Computed values

With r²SCAN, we obtain for Ca3Tl4 [#148] a volume of 28.7 Å³ per atom.
Calculations on ZnGaAsS [#160] with HSE06+D3 yield a volume of 20.7 Å³ per atom.
Calculations on CsTe4 [#14] with HSE06 yield a volume of 42.4 Å³ per atom.
Calculations on Hf3IrCu2 [P-3m1] with r²SCAN yield a volume of 16.9 Å³ per atom.
Calculations on chalcopyrite copper indium diselenide with r²SCAN yield a volume of 24.6 Å³ per atom. When CuInSe2 (I-42d) is measured, the volume is 24.30 Å³/atom (293 K, diffraction).
Calculations on CaAg3Ge [#129] with r2SCAN+rVV10 yield a volume of 20.5 Å³ per atom.
Calculations on Sc6Se5 [R3m] with r²SCAN yield a volume of 21.3 Å³ per atom.
With r²SCAN, we obtain for Ca3SnTe4 [#166] a volume of 32.7 Å³ per atom.
With r²SCAN, we obtain for MnPd7Ge2 [#139] a volume of 15.8 Å³ per atom.
Calculations on CuAlSiO4 [#161] with r²SCAN yield a volume of 16.0 Å³ per atom.
With r2SCAN+rVV10, we obtain for lithium vanadium pyrophosphate [#4] a volume of 11.6 Å³ per atom.
Calculations on Ge5Te6 [R-3] with r²SCAN yield a volume of 31.2 Å³ per atom.
With r2SCAN+rVV10, we obtain for β-lithium orthovanadate a volume of 10.3 Å³ per atom. When it is measured, the volume is 10.65 Å³/atom (diffraction).
With r²SCAN, we obtain for B32 NaIn a volume of 24.4 Å³ per atom. When NaIn (Fd-3m) is measured, the volume is 24.63 Å³/atom (diffraction).
With PBE0, we obtain for Sc2Ti2O7 [#12] a volume of 13.0 Å³ per atom.
Calculations on rock-salt ZrSe with r2SCAN+rVV10 yield a volume of 20.3 Å³ per atom.